Calculated properties

PBE+D3(BJ) gives neutral V_Sb (site 1 of 2) in Sb2As2Se3Te3 (Cm) (30-atom cell) a mean outward relaxation of the nearest neighbours around the defect of -0.145 Å and a maximum atomic displacement in the host lattice of 0.323 Å.
DFT-PBE gives Zn3MgO4 (Amm2) a lattice constant a of 3.295 Å, a lattice parameter b of 7.928 Å, a c lattice constant of 7.903 Å, a density ρ of 4.576 g/cm3, a mean nearest-neighbour distance of 1.970 Å and a minimum nearest-neighbour distance of 1.962 Å.
DFT-PBEsol predicts that the (0 1 0) surface plane of W2VCN2 (Amm2) (4.3 Å film) has an E_vac − EF of 4.4 eV.
PET-MAD-S 1.6+D3(BJ) (machine-learned potential) gives Rb4B4Se9S3 (P1) a ΔEf of -0.8 eV per atom.
DFT-PBE gives TiGeO4 (Immm) (remark: doubtful: it includes the strain energy of another functional's geometry) a ΔEf of -2.2 eV per atom.
hybrid DFT (HSE06) gives a sheet of Al2SeS (P63mc) (3 layers) (remark: doubtful) an E_vac − E_VBM of 6.2 eV.
HSE06@PBE predicts that an ultrathin sheet of ZnMgI4 (P2/m) (2 layers) has an E_vac − E_VBM of 6.8 eV.
HSE06@PBE gives the (110) surface of 3C-SiC (F-43m) (15.5 Å film, hydrogen-capped) a calculated bandgap of 2.6 eV. Measurements on bulk SiC (3C, F-43m) find a band gap of 2.23 eV.
DFT-PBE predicts that γ-CuTi (P4/nmm) has a mean atomic volume of 14 Å^3/atom. When CuTi (P4/nmm) is measured, the volume is 14.22 Å³/atom (diffraction).
HSE06@PBE predicts that an ultrathin sheet of alpha-GeSe (Pnma) (4 layers) has a conduction band minimum below the vacuum level of 3.5 eV. Experimentally, GeSe (Pnma) has an electron affinity of 4.27 eV (ionisation energy less the band gap).
DFT-PBE gives neutral As_P (site 1 of 2) in Al5P2As3 (R3m) (40-atom cell, from the pure elements) a defect formation enthalpy ΔHf of 0.3 eV.
PW91 predicts that a neutral Hf vacancy in HfZrTiN3 (P3m1) (24-atom cell) has a density of states within about 0.4 eV of the Fermi energy of 0.315 states/eV per atom.